Crystal; Symmetry; System; Method; Remark; Calculated band gap [eV]; experiment
Be2OTe; No. 65; -; PBEsol; -; 0.00; -
SrCaZnAs2; Cmc21; -; HSE06; -; 1.40; -
CSZr2 MAX phase; -; (10-10) biaxial strain, ε = +3%; mBEEF; -; 0.00; unstrained CSZr2 (211 MAX phase, hexagonal, P63/mmc): band gap = 0 eV (metallic, no gap)
CSi5; No. 119; (001) biaxial strain, ε = +2.25%; HSE06; doubtful; 0.26; -
IrLiO2; No. 164; -; HSE06; -; 3.41; -
HgNa4P2; No. 166; -; evGW0@r2SCAN; -; 1.80; -
PdS8SrV2; No. 147; -; HSE06; -; 1.18; -
BiCa2O6Ta; No. 148; -; r2SCAN+D3(BJ)-ATM; -; 2.72; -
cubic spinel Ga2O4Zn; -; under an applied pressure of 1.5 GPa; PBEsol; -; 2.52; -
Ga6InP7; No. 160; (0001) biaxial strain, ε = +1%; PBEsol; -; 1.02; -
Al2In4N5P; No. 156; -; mBEEF; -; 0.00; -
Fe2MgO3; No. 12; -; N12; not the ground state; 0.00; -